Computed values

1. STe3Zn4 in P-43m, (001) plane strained biaxially by -2.4%, remaining dimensions unchanged: rSCAN orientationally averaged effective hole mass (harmonic average) 0.256 mₑ
2. LuNbO4 in P-4m2: GGA-PBEsol formation energy per atom -3.06 eV atom⁻¹
3. BN2Sb in P-3m1: DFT-LDA (remark: doubtful: it includes the strain energy of another functional's geometry) formation energy per atom 0.17 eV atom⁻¹
4. Ti in Im-3m: GGA-PBEsol volume 16.5 A^3/atom; vs observed: volume 17.68 Å³/atom (298 K, diffraction)
5. AuNi in R-3m: AM05 net magnetization 0.17 μB per atom
6. Ge3N8Si2Sn in Imm2, -1% (001) biaxial strain: GGA-PBEsol orientationally averaged effective hole mass (harmonic average) 0.896 mₑ, elastic strain energy 2.651 meV/atom, ⟨σ∥⟩ (tension positive) -3.903 GPa
7. 8H-ZnS in P63mc, +1.2% biaxial strain in the (0001) plane: r2SCAN meta-GGA elastic strain energy 2.687 meV/atom, ⟨σ∥⟩ (tension positive) 1.992 GPa
8. GeIr4Si3 in Pm: PET-OMat-S (machine-learned potential) volume 14.9 A^3/atom
9. rock-salt CsF, +1% (001) biaxial strain: GGA-PBE (remark: without LO-TO splitting) highest optical phonon frequency at Γ 110 1/cm; vs observed: CsF (Fm-3m): highest zone-centre phonon 127 cm⁻¹ (film, far-infrared transmission)
10. CaO9Sr2Ti3 in Cmmm, +2% uniaxial deformation along [010], cell otherwise fixed: GGA-PBE theoretical min. direct gap 2.196 eV
11. Mo2Se3Te in P3m1, +1.6% (0001) biaxial strain: PBEsol0 theoretical min. direct gap 2.086 eV; vs observed: Mo2Se3Te (alloy, P63/mmc): optical gap 1.42 eV (1 layer, photoluminescence peak)
12. O6Pb2TiZr in Pmm2, uniaxial strain ε = -1% along [001]: DFT-LDA theoretical electronic band gap 2.24 eV
13. BrCl5Na6 in Cmmm: GGA-PBE elastic-constant Debye temperature TD 282.1 K
14. AlB2GaN4 in Amm2, uniaxial strain ε = +1% along [100]: r2SCAN meta-GGA (remark: doubtful) electron band mass 0.59 mₑ
15. AlBaF2GaO3 in P-62c: AM05 (remark: doubtful: it includes the strain energy of another functional's geometry) formation energy per atom -2.87 eV atom⁻¹
16. fresnoite (Ba2O8Si2Ti): r2SCAN+rVV10 (remark: doubtful: it includes the strain energy of another functional's geometry) formation energy per atom -3.36 eV atom⁻¹
17. CrFe3O6 in R3: r2SCAN meta-GGA theoretical electronic band gap 0.55 eV
18. B2Ga3InP6 in P3m1: PET-OMAD-S (machine-learned potential) formation energy per atom -0.10 eV atom⁻¹
19. ScZrTaV in Pmm2, +2.25% biaxial strain in the (001) plane: GGA-PBEsol volume 18.9 A^3/atom
20. Al3As3In2Sb2 in R3m: MACE-MPA-0 (machine-learned potential) frequency of the lowest Γ-point optical mode (negative values denote imaginary frequencies) 27.13 1/cm
21. paramelaconite (Cu4O3), (001) plane strained biaxially by +3.6%, remaining dimensions unchanged: DFT-LDA average DOS within approximately ±0.4 eV of the Fermi level 0.491 states/eV per atom, spin polarization around the Fermi energy 2.03 %, maximum local spin moment 0.159 μ_B, ⟨σ∥⟩ (tension positive) 8.873 GPa; vs observed: Cu4O3 (I41/amd): ordered moment 0.46 μB (for Cu, on Cu²⁺, the only magnetic site, by neutron diffraction, on a natural single crystal)
22. BaIn6Zr in P4/mmm, uniaxial strain ε = -1% along [001]: revPBE volume 27.8 A^3/atom
23. Ge2SeTe in Cm: HSE06@PBE theoretical electronic band gap 0.78 eV
24. FeSb in P63/mmc, no spin: BLYP volume 18.2 A^3/atom